DFT results

We ran RPA@PBEsol on FePd2Ag intermetallic (P4/mmm) (remark: doubtful: it includes the strain energy of another functional's geometry) and found that its formation energy is -0.1 eV/atom.
When the potassium lithium gallium fluoride K2LiGaF6 (Fm-3m) is calculated with DFT-PBEsol, the volume is 13 Å³/atom.
We ran DFT-PBEsol on Mo2IrO6 (P-3m1) (at 10 GPa) (remark: not the ground state) and found that its volume is 9 Å³/atom.
We ran DFT-PBEsol on CaTaNbIr3 intermetallic (I4/mmm) and found that its density of states within about 0.4 eV of the Fermi level is 0.793 states/eV per atom.
We ran rMS-RPBEl on Rh4Ni intermetallic (R-3m) and found that its magnetic moment is 0.2 μB/atom.
We ran r2SCAN+D3(BJ) on C6H3F3 (C2/c) (at 4.5 GPa) and found that its volume is 9 Å³/atom. In the lab, C6H3F3 (C2/c) at ambient pressure shows a volume of 11.65 Å³/atom (233 K, diffraction).
When the vanadium tantalum sulfide VTaS4 (P2/c) is calculated with hybrid DFT (HSE06), the volume is 18 Å³/atom.
We ran MACE-MPA-0 (machine-learned potential) on the calcium gold gallium germanide Ca2Au4GaGe3 (P-4m2) and found that its elastic constant C44 is 18.40 GPa, its Poisson's ratio (Hill average) is 0.393, its longitudinal speed of sound in a polycrystal is 3.184 km/s, its transverse speed of sound in a polycrystal is 1.338 km/s and its elastic Debye temperature is 162.6 K.